First-principles data

PBE gives an isolated sheet of Mo3S4Te2 (remark: doubtful) an ionization potential of 4.8 eV.

PBE+D3(BJ) predicts that BiTeF (P6_3mc, No. 186) has a computed min. direct gap of 1.382 eV.

PBE predicts that BaSr2Ti3O9 (Cmmm, No. 65) has a volume per atom of 12 Å^3/atom.

PBE predicts that CrFeCo6Si8 (R3) (remark: doubtful: it includes the strain energy of another functional's geometry) has a formation enthalpy of -0.5 eV atom⁻¹.

PBEsol predicts that CoNi2Pd (P3m1) (on the lattice of CoNi2Cu) has a magnetic moment per atom of 0.8 μB/atom.

LDA (VWN) predicts that HfTi5N6 (P-6m2, No. 187) has a density of states within about 0.4 eV of the Fermi energy of 0.358 states/eV per atom.

r2SCAN gives AuAgSn3 (C2, No. 5) (+4.5% axial strain in the [100] direction) a volume per atom of 24 Å^3/atom.

PBEsol+D3(BJ) predicts that MgZnSe2 (P6_3mc, No. 186) has a formation enthalpy of -0.8 eV atom⁻¹.

PET-OMat-S (machine-learned potential) predicts that C14 ScRu2 ((10-10) in-plane biaxial strain of +0.75%) has a volume per atom of 17 Å^3/atom.

PBEsol predicts that Pb2HfTiO6 (Fm-3m, No. 225) has a volume per atom of 13 Å^3/atom.

LDA predicts that scandium(III) selenide (Sc2Se3) (R-3m, No. 166) has a minimum optical phonon frequency ω_min at the Γ point (imaginary modes negative) of 69.09 cm⁻¹.

PET-OMAD-S (machine-learned potential) gives InGa3Al2P6 (P3m1, No. 156) an arithmetic mean of the Voigt and Reuss shear moduli of 39.40 GPa, a modulus of elasticity (Hill average) of 100.9 GPa, a c11 of 131.3 GPa, a c12 of 54.85 GPa, a c13 of 39.60 GPa and a c33 of 159.3 GPa.

PBEsol gives GeSi3O8 (C2, No. 5) ((100)-plane biaxial strain: -2.4%, cell clamped out of plane) a strain energy per atom of 3.039 meV per atom and an average in-plane stress (σxx + σyy)/2 (tensile > 0) of -1.003 GPa.

PET-MAD-S 1.6 (machine-learned potential) predicts that TaWGe2Si2 (C2/m, No. 12) ((010) in-plane biaxial strain of +2%) has a strain energy per atom of 12.52 meV per atom and an average in-plane stress (σxx + σyy)/2 (tensile > 0) of 6.729 GPa.

mBJ predicts that SnGe3Si2N8 (Pm, No. 6) (+2.4% axial strain in the [100] direction) (remark: doubtful) has a hole effective mass (harmonic mean over directions) of 1.998 mₑ.

PBE gives CrMoN2 (P3m1) (remark: doubtful) a formation enthalpy of -0.4 eV atom⁻¹.

r2SCAN predicts that Ag2CuTi (P4/mmm) (at 16 GPa) has a magnetic moment per atom of 0.5 μB/atom.

PET-OMAD-S (machine-learned potential) predicts that HfZr3Si4 (Pmmn, No. 59) has a volume per atom of 18 Å^3/atom.

PET-OMAD-S (machine-learned potential) predicts that Al2AsSb (P3m1, No. 156) ((0001) in-plane biaxial strain of +1%) has a strain energy per atom of 1.942 meV per atom and an average in-plane stress (σxx + σyy)/2 (tensile > 0) of 1.192 GPa.

GFN1-xTB (tight binding) predicts that GeSi7 (Amm2, No. 38) (-0.5% axial strain in the [001] direction) has a volume per atom of 22 Å^3/atom.

SevenNet-l3i5 (machine-learned potential) gives In2GaP2Bi (P3m1, No. 156) ((0001) in-plane biaxial strain of -1.5%) a strain energy per atom of 3.666 meV per atom and an average in-plane stress (σxx + σyy)/2 (tensile > 0) of -1.416 GPa.

PBE predicts that epsilon-Ag3Sn (Pmmn) (+1.6% biaxial strain in the (010) plane) has a cell length a of 4.975 Å, a unit cell dimension b of 5.970 Å, a unit-cell parameter c of 5.318 Å, a ρ_calc of 9.301 g/cm^3, an average nearest-neighbor distance of 2.979 Å and a shortest Ag–neighbor distance in the first coordination shell of 2.974 Å. As measured, Ag3Sn (Pmmn) has a = 4.78, b = 5.968, c = 5.184 Å (diffraction, on the paper's own axes). As measured, unstrained Ag3Sn (Cu3Ti type (oP8), Pmmn) has a density of 9.93 g/cm³.

HSE06 gives Li3Te4NbO12 (P1, No. 1) a computed band gap Eg of 4.2 eV.

vdW-DF predicts that Hf2ZrCr2N5 (I4/mmm, No. 139) (lattice fixed to that of Hf2ZrTi2N5) has a computed band gap Eg of 0.0 eV.